Calculated properties

Formula	Symmetry	Case	Method	Remark	Result	expt.
Si6C5Ge	Cm	+1.6% uniaxial deformation along [001]	DFT-PBEsol	-	cell volume per atom 11.7 Å³/atom	-
ZnSnO2	Pm	-	DFT-PBE	-	cell volume per atom 15.6 Å³/atom	-
HfMoCN	P3m1	-	DFT-PBEsol	-	DOS within ~0.2 eV of EF 0.355 states/eV per atom; ⟨vF⟩ 3.973 10⁵ m/s	-
Ge5Si3	P3m1	under biaxial strain of +1% in the (0001) plane	DFT (LDA)	-	cell volume per atom 21.6 Å³/atom	-
MoWS4	-	2D sheet	DFT (r2SCAN)	-	E_vac − E_CBM 4.22 eV	-
GeHf2N4	R3m	-	DFT-PBEsol	doubtful	mean clamped-ion dielectric constant 9.831; polarization-averaged long-wavelength refractive index 3.135	-
CaFeO2	P4/mmm	-	DFT-PBE	-	DOS within ~0.2 eV of EF 0.444 states/eV per atom; ⟨vF⟩ 3.721 10⁵ m/s; electron spin polarization in an energy window around EF -59.02 %; max. atomic spin moment ms 2.719 μ_B	-
Cd4SSeTe2	Pm	-	PBE+D3	-	computed Eg^dir 0.337 eV	-
rock-salt HfN	Fm-3m	-	TPSS	-	DOS within ~0.2 eV of EF 0.299 states/eV per atom; ⟨vF⟩ 11.06 10⁵ m/s	-
SrZrO3	Imma	-	DFT-PBEsol	-	electron effective mass 0.61 m_e	-
Zn2SeTe	Pmn21	-	Stillinger-Weber (force field)	-	lowest zone-centre optic mode frequency (negative when imaginary) 76.06 cm⁻¹	-
AlB3N4	Pmm2	-	PBE+D3(BJ)	-	cell volume per atom 10.3 Å³/atom	-
SbAsSe2Te	-	2D sheet	hybrid DFT (HSE06)	-	computed energy gap 1.02 eV	-
Rb4Cd2CS2	P4/mmm	-	PET-MAD-S 1.6 (machine-learned potential)	without LO-TO splitting	maximum zone-center phonon frequency (no LO-TO splitting) 239 cm⁻¹	-
AlN	Fm-3m	-	LAK	-	cell volume per atom 8.2 Å³/atom	AlN (P63mc): volume = 10.43 Å³/atom (diffraction)
Si2C	Fd-3m	-	DFT-PBEsol	-	cell volume per atom 10.9 Å³/atom	-
Ca3PbSe	Pm-3m	at 1 GPa	PW91	doubtful: differences from other cells or methods may come from unequal k-meshes, smearings or other settings	polycrystalline shear modulus in the Voigt-Reuss-Hill approximation 23.81 GPa; isotropic Young's modulus in the Voigt–Reuss–Hill (VRH) scheme 59.15 GPa; elastic stiffness coefficient c11 96.53 GPa; elastic stiffness coefficient c12 9.03 GPa; elastic stiffness coefficient c44 15.46 GPa; VRH Poisson's ratio 0.242	-
NbW3S7Se	Pm	-1% biaxial strain in the (001) plane	PBE+D3(BJ)	-	unit-cell parameter a 5.503 Å; b-axis length 3.175 Å; unit-cell parameter c 12.10 Å; D_calc 7.447 g/cc; average distance from each atom to its closest neighbor 2.417 Å; shortest W–neighbor distance in the first coordination shell 2.400 Å	-
TiSn2S4Se2	P-3m1	+1.6% biaxial strain in (0001), no Poisson relaxation	PBE+D3(BJ)	doubtful: the gap is so narrow that the bands may be inverted	direction-averaged hole mass mh (harmonic mean) 0.702 m_e	-
GeSnO4	Cmmm	-	DFT-PBEsol	-	electron effective mass 0.19 m_e	-
CdPbTe2	R3m	-	LAK	-	electron effective mass 0.45 m_e	-
Cd2STe	P3m1	-	DFT-PBEsol	-	D_calc 5.447 g/cc; average distance from each atom to its closest neighbor 2.600 Å; unit-cell parameter a 4.352 Å; unit-cell parameter c 7.148 Å; avg. NN distance at the Cd site (4 neighbors) 2.676 Å	-
cubic diamond (C)	-	under biaxial strain of -0.5% in the (111) plane	PET-OMat-S (machine-learned potential)	-	strain-induced change in total energy 1.101 meV/atom; mean in-plane stress (negative in compression) -6.197 GPa	-
RuCo5	Amm2	under biaxial strain of -3% in the (100) plane	DFT-PBEsol	-	cell volume per atom 10.4 Å³/atom	-
NaLiBa2P2	P-62m	-	DFT-PBEsol	-	direction-averaged hole mass mh (harmonic mean) 0.297 m_e	-
CuAu-ordered GaAlN2	P-4m2	-	DFT-PBE	-	computed energy gap 2.71 eV	-
SrTiO3	P4/mbm	-	DFT-PBE	-	enthalpy of formation -3.37 eV per atom	SrTiO3 (Pm-3m): formation enthalpy = -1672.4 kJ/mol (298 K)
AlAg	P4/mmm	-	DFT-PBE	-	enthalpy of formation -0.02 eV per atom	-
Ga2TeSe	-	2D sheet	DFT-PBE	doubtful	IP 5.19 eV	-
alpha-AlH3	-	under biaxial strain of -1.6% in the (0001) plane	DFT-PBE	doubtful	cell volume per atom 8.4 Å³/atom	unstrained AlH3 (Pnnm): volume = 9.52 Å³/atom (293 K, diffraction)
bct Sn	I4/mmm	-	PET-OMat-S (machine-learned potential)	-	elastic stiffness coefficient c11 52.19 GPa; elastic stiffness coefficient c12 57.69 GPa; elastic stiffness coefficient c13 34.92 GPa; elastic stiffness coefficient c33 57.14 GPa; elastic stiffness coefficient c44 6.18 GPa	-
HfWO4	P4/mmm	-0.75% uniaxial deformation along [001]	DFT-PBEsol	-	cell volume per atom 10.1 Å³/atom	-